Calculated properties

Q: What does r²SCAN+rVV10 give for SmSbTe (P4/nmm, No. 129)?
A: The formation energy is -1.37 eV per atom.

Q: What does PBEsol against the same mixture give for Ni3SiSe (P2_1/m, No. 11) (compare: mixture)?
A: The energy in PBEsol above the mixture of its competing phases is 51 meV per atom.

Task: estimate the r2SCAN meta-GGA result for CsAs2F7 (C2/m, No. 12).
Answer: formation energy -2.40 eV per atom

Q: What does HSE06 hybrid DFT give for NaCuSe (P6_3/mmc, No. 194)?
A: The volume is 20.3 Å³ per atom.
Measurements on NaCuSe (P4/nmm) find a volume of 19.11 Å³/atom (diffraction).

Task: estimate the HSE06 hybrid DFT result for Hg2TeI2 (P2_1, No. 4).
Answer: volume 41.2 Å³ per atom

Task: estimate the HSE06 hybrid DFT result for NaSrBi (P-62m, No. 189).
Answer: calculated band gap 0.80 eV

Q: What does r²SCAN+U give for Ni3Mn2TeO8 (R-3m, No. 166)?
A: The largest atomic moment is 3.95 μB, the magnetisation is 0.29 T and the lead of parallel spins over the best other order is -39 meV per magnetic atom.

Task: estimate the r2SCAN meta-GGA result for Ta3WMoC4 (R3m, No. 160) (spin polarization neglected).
Answer: density 13.91 g/cm³, cohesive energy 8.01 eV/atom and states at Fermi level 0.224 per eV per atom

Q: What does r2SCAN meta-GGA give for KCo4O8 (P2_1/c, No. 14)?
A: The density is 5.22 g/cm³, the energy above competing phases is 187 meV/atom, the cohesive energy is 4.44 eV/atom and the states at Fermi level is 0.29 per eV per atom.

Task: estimate the r2SCAN meta-GGA result for CsTmMo2O8 (Pccm, No. 49).
Answer: formation energy -2.67 eV per atom

Task: estimate the r²SCAN+rVV10 result for RbScHf2O6 (P-3m1, No. 164).
Answer: density 7.63 g/cm³, energy above competing phases 127 meV/atom and cohesive energy 6.98 eV/atom

Task: estimate the DFT (PBE) result for NbS (P-6m2).
Answer: net magnetic moment 0.00 μB per atom

Task: estimate the DFT (PBE) result for MgB2H2 (P-3m1, No. 164).
Answer: net magnetic moment 0.00 μB per atom

Q: What does DFT (PBE) give for BaBi2S4 (Cmc2_1, No. 36)?
A: The density is 5.77 g/cm³, the energy above competing phases is 24 meV/atom and the cohesive energy is 3.64 eV/atom.

Q: What does r2SCAN meta-GGA give for NiSe6Br2 (P-1, No. 2)?
A: The electronic permittivity by r2SCAN is 8.00.

Q: What does r2SCAN meta-GGA give for Mn4FeCo2Al (P4/nmm, No. 129)?
A: The largest atomic moment is 3.42 μB, the magnetisation is 0.00 T, the size of the spin polarisation at Fermi level is 0.0 % and the lead of parallel spins over the best other order is -92.7 meV per magnetic atom.